Computed values

When N7Sc4Y3 in C2/m is calculated with r²SCAN+D3(BJ), the hole mass (harmonic mean over directions) is 0.369 m_e.
When CoFe in P-6m2 (-1% biaxial strain in the (0001) plane) is calculated with MEAM (force field), the volume is 11.3 Å³ per atom. As measured, unstrained CoFe (Pm-3m) has a volume of 11.66 Å³/atom (diffraction).
We ran HSE06@PBE on Mo4S6SeTe in Pm (at 2 GPa) and found that its calculated band gap is 0.87 eV.
We ran DFT (PBE) on Cs2FH in R-3m (+1.2% uniaxial strain along [0001]) and found that its lowest optical phonon at the zone centre (negative if imaginary) is 36.04 cm⁻¹.
We ran DFT (PBEsol) on B3GaP4 in P-43m and found that its bulk modulus is 139 GPa.
When Co7Fe2MnPt2 in Pmm2 is calculated with PET-OMat-S (machine-learned potential), the shear modulus (Hill average) is 66.94 GPa, the Young's modulus (Hill average) is 175.2 GPa, the Poisson's ratio (Hill average) is 0.308, the longitudinal speed of sound in a polycrystal is 4.649 km/s, the transverse speed of sound in a polycrystal is 2.448 km/s and the elastic Debye temperature is 355.9 K.
When Lu3Ni2Si3 in Cmcm is calculated with DFT (PBE), the largest spin moment on one atom is 0.000 μB.
When rutile-type O2W is calculated with DFT (r2SCAN), the density of states within about 0.2 eV of the Fermi level is 0.232 states/eV per atom.
We ran SevenNet-0 (machine-learned potential) on BGaP2 in P-4m2 and found that its shear modulus (Hill average) is 32.74 GPa, its Young's modulus (Hill average) is 88.39 GPa, its elastic constant C11 is 141.8 GPa, its elastic constant C12 is 52.41 GPa, its elastic constant C13 is 88.39 GPa and its elastic constant C33 is 159.1 GPa.
When AlO4RbSi in P63 (-3% uniaxial strain along [11-20]) is calculated with DFT (PBE), the lattice constant c is 8.930 Å, the density is 3.155 g/cm³, the mean distance to the nearest neighbour is 1.854 Å, the shortest distance from O to its first shell of neighbours is 1.635 Å, the longest distance from O to its first shell of neighbours is 1.762 Å and the mean transverse strain is 0.565 %. Measurements on unstrained AlO4RbSi (Pna21) find a density of 3.14 g/cm³.
We ran DFT (r2SCAN) on N2NbTa in P-3m1 (+2.25% shear strain between [1-100] and [0001]) and found that its density of states within about 0.2 eV of the Fermi level is 0.175 states/eV per atom.
When alpha-Ga2O3 (at 2 GPa) is calculated with DFT (PBEsol), the volume is 9.6 Å³ per atom. In the lab, Ga2O3 (C2/m) at ambient pressure shows a volume of 10.44 Å³/atom (273 K, diffraction).
When Sb2Te3 in R-3m (+3% uniaxial strain along [11-20]) is calculated with PBE+D3(BJ) (remark: without LO-TO splitting), the highest zone-center phonon frequency is 163 cm⁻¹. Experiment gives unstrained Sb2Te3 (rhombohedral, R-3m) a highest zone-centre phonon of 165 cm⁻¹ (Raman spectroscopy).
When CGe2TaZr2 in P3m1 is calculated with PET-OMAD-S (machine-learned potential), the formation energy is 0.13 eV per atom.
We ran GW (G0W0 from PBE) on C2SiSn in P-4m2 and found that its calculated band gap is 1.68 eV.
When LiNaNb2O6 in R3 is calculated with DFT (PBEsol) (remark: doubtful: it includes the strain energy of another functional's geometry), the formation energy is -2.59 eV per atom.
When Li6PBi in P-6m2 (+1.5% biaxial strain in the (0001) plane) is calculated with DFT (PBEsol), the calculated band gap is 0.23 eV.
We ran PBE+D3 on beta-Ge3N4 in P63/m (remark: doubtful: it includes the strain energy of another functional's geometry) and found that its energy relative to the P31c structure is -2.53 meV/atom.
We ran DFT (PBEsol) on HfSb2SrTe2 in P4mm (remark: without LO-TO splitting) and found that its highest zone-center phonon frequency is 154 cm⁻¹.
We ran PBE+D3(BJ) on HfPtS2Se2 in P2/m (remark: doubtful: the gap is so narrow that the bands may be inverted) and found that its mean electron effective mass is 0.26 electron masses.
When FeCoPdNi in Pmmm is calculated with DFT (PBEsol), the lowest optical phonon at the zone centre (negative if imaginary) is 145.0 cm⁻¹.
We ran HSE06@PBE on monoclinic HfO2 in P21/c (+1.5% biaxial strain in the (001) plane) and found that its calculated smallest direct gap is 5.927 eV. Measurements on unstrained HfO2 (monoclinic, P21/c) find a smallest direct gap of 5.61 eV (powder, 300 K, diffuse reflectance).
We ran DFT (PBEsol) on Li2NbO6Ta in R3 (+2.4% uniaxial strain along [11-20]) and found that its mean electron effective mass is 0.96 electron masses.
When AsIn3P2 in P3m1 is calculated with PET-OMat-S+D3(BJ) (machine-learned potential), the lowest optical phonon at the zone centre (negative if imaginary) is 39.79 cm⁻¹.